r2SCAN+rVV10 gives LiNbO3-type MgSnO3 a calculated density of 5.75 g cm⁻³, a decomposition energy (negative if stable) of 0 meV/atom and a cohesive energy of 5.15 eV atom⁻¹. derived from a search for surface states (r2SCAN) gives stannite CuZn2GaSe4 in #121 (remark: may differ on a face or cut of like energy) a semilocal E_g(surface)/E_g(bulk) of 100 %. r2SCAN gives Si_i in TiIrO4 in #65 a single-atom silicon binding energy in the host of 2.90 eV, a relaxation volume of one Si interstitial of 15.6 Å^3 and a net cell magnetic moment change ΔM for one added Si atom of 2.19 μB. Experiment gives Ba3MnNb2O9 (P-3m1) a saturation moment per atom of 0.3267 μB (polycrystal, in a saturating field, 1.5 K, dc magnetization up to 35 T). r2SCAN+U predicts that Ba3MnNb2O9 in P-3m1 has a magnetic moment of 0.0 μB per atom. RPBE gives the (10-1) surface of BaAc8Ir4 in C2/m a H adsorption energy (RPBE) of -0.511 eV, a DFT-RPBE CO adsorption energy of -1.49 eV and a RPBE ΔΔE_ads (H − CO) of 0.98 eV. PBEsol gives the (10-11) facet of WCo in #194 (non-spin-polarized) a specific surface energy of 3.6 J m-2. r2SCAN predicts that HfZnAl in #65 has a formation enthalpy of -0.4 eV atom⁻¹. HSE06+D3 gives SbAsS3 in #62 a formation enthalpy of -0.2 eV atom⁻¹. r2SCAN gives Ca3PbN in Pm-3m a K_0 of 56 GPa. r2SCAN+rVV10 gives the (101) facet of SrZnBi2 in #139 a work function φ of 3.8 eV. r2SCAN predicts that the (103) facet of Ta4MoFe in #123 has a specific surface energy of 2.7 J m-2. r2SCAN predicts that Mg2SnS4 in #62 has a magnetic moment of 0.0 μB per atom. r2SCAN predicts that RbCo2Al9 in #191 has a root mean square Fermi velocity of 5.30 10⁵ m/s, a plasma frequency ω_p along a of 2.69 eV, a ħω_p,b of 2.69 eV and a Drude plasma frequency for E ∥ c of 4.57 eV. r2SCANh predicts that KY18Cu5Si6S42 in #146 has a magnetic moment of 0.0 μB per atom. r2SCAN+rVV10 predicts that the (111) surface of Rb3PS4 in Pnma has a specific surface energy of 0.3 J m-2. r2SCAN predicts that the (101) facet of Ag2InGaS4 in #82 has a specific surface energy of 0.4 J m-2. r2SCAN gives Ca2Mg(PO4)2 in #14 a K_0 of 77 GPa. HSE06 gives La2AgCuW4O16 in P1 a formation enthalpy of -2.3 eV atom⁻¹. r2SCAN gives ZrGe2O6 in #60 an area-averaged γ of the equilibrium crystal shape (ECS) of 1.32 J m-2, a proportion of the equilibrium particle surface occupied by the dominant facet type of 63 %, a flatness of the equilibrium crystal shape of 1.053, an elongation ratio of the Wulff shape of 1.02, a degree of sphericity of the equilibrium crystal habit of 0.93 and a formation energy E_f of 5 nm NPs of -2.333 eV atom⁻¹. r2SCAN+rVV10 predicts that CsUVO6 in P21/c has a self-trapped electron level depth of 1.22 eV and a self-trapping energy of the electron polaron of 0.48 eV. r2SCAN gives Co3CdN in #221 a max. atomic moment of 1.25 μB, a spontaneous magnetization of 0.78 T, an absolute value of the spin polarization at E_F of 49 % and an energy gain of the FM state over the most stable alternative spin configuration of 46 meV per magnetic atom. r2SCAN+rVV10 gives Ba5GaI4 in #87 a rigidity modulus of 10 GPa and an elastic modulus of 26 GPa. r2SCAN gives La27Ir17Si in #1 a calculated density of 9.68 g cm⁻³, a decomposition energy (negative if stable) of 28 meV/atom, a cohesive energy of 5.88 eV atom⁻¹ and a DOS at E_F of 0.78 per eV per atom. r2SCAN gives the (013) surface of NiRhGe in Pnma (no spin) a work function φ of 4.8 eV.